Calculated properties

* CuPt-ordered In2PAs (R3m), +1% uniaxial strain along [0001]: GFN1-xTB (tight binding) volume 27.3 Å3/atom
* FeTeSe (Pmn2_1, no. 31), +2% biaxial strain in the (001) plane: GGA-PBE volume 19.6 Å3/atom
* SnGeC6 (P-42m, no. 111), at 6 GPa: GGA-PBEsol volume 9.1 Å3/atom
* Cd2SeTe (R-3m, no. 166), +1.2% biaxial strain in the (0001) plane: PET-MAD-S 1.6 (machine-learned potential) volume 25.9 Å3/atom
* PbF2 (Fm-3m), -1.2% biaxial strain in the (001) plane: PET-OMAD-S (machine-learned potential) volume 16.9 Å3/atom; vs observed: unstrained PbF2 (Fm-3m): volume 18.02 Å³/atom (diffraction)
* Ca2HfGeO6 (P4/mmm, no. 123): CHGNet 0.3.0 (machine-learned potential) volume 12.4 Å3/atom
* ZrTi3O8 (C222, no. 21), -1.6% uniaxial strain along [001]: rigid-ion Morse (force field) volume 12.1 Å3/atom
* ZrTaSi2 (Pmm2): GGA-PBE volume 17.0 Å3/atom
* HfSi2O6 (C222, no. 21): GGA-PBEsol (remark: doubtful) volume 17.0 Å3/atom
* CaMg2As2 (P-3m1): r²SCAN volume 23.3 Å3/atom; vs observed: volume 23.26 Å³/atom (diffraction)
* HfTiC2 (P4/mmm, no. 123): r²SCAN volume 11.4 Å3/atom
* wurtzite ZnO (P6_3mc, no. 186): GGA-PBE volume 12.4 Å3/atom; vs observed: volume 11.90 Å³/atom (298 K, diffraction)
* NiAs-type TiSb, +3% uniaxial strain along [0001]: GGA-PBEsol volume 21.4 Å3/atom; vs observed: unstrained TiSb (P63/mmc): volume 22.91 Å³/atom (diffraction)
* L10 PtPd (P4/mmm, no. 123): vdW-DF-C09 volume 14.8 Å3/atom
* In2SbAs (P-4m2, no. 115), +1% biaxial strain in the (001) plane: GGA-PBEsol volume 31.3 Å3/atom
* La2PbS4 (I-42d), -0.8% biaxial strain in the (110) plane: PET-OMAD-S (machine-learned potential) volume 23.4 Å3/atom
* TiO2 (P3121): DFT-LDA volume 16.5 Å3/atom; vs observed: TiO2 (P42/mnm): volume 10.40 Å³/atom (diffraction)
* Sn3Si2 (R3m, no. 160): GGA-PBE volume 30.0 Å3/atom
* Cu3In2AlO6 (C2/m), +3% uniaxial strain along [001]: PET-MAD-S 1.6 (machine-learned potential) volume 12.4 Å3/atom
* γ-InSe (R3m): DFT-LDA volume 28.2 Å3/atom
* TaNbO5 (Pmn2_1, no. 31), +1.5% uniaxial strain along [001]: GGA-PBEsol volume 13.9 Å3/atom
* β-HgS (F-43m, no. 216): Stillinger-Weber (force field) volume 25.1 Å3/atom; vs observed: volume 25.05 Å³/atom (diffraction)
* Ga4N3Sb (P3m1, no. 156), at 0.5 GPa: rev-vdW-DF2 volume 15.3 Å3/atom
* Ga2TeSe (P3m1): r2SCAN+D3(BJ) volume 27.3 Å3/atom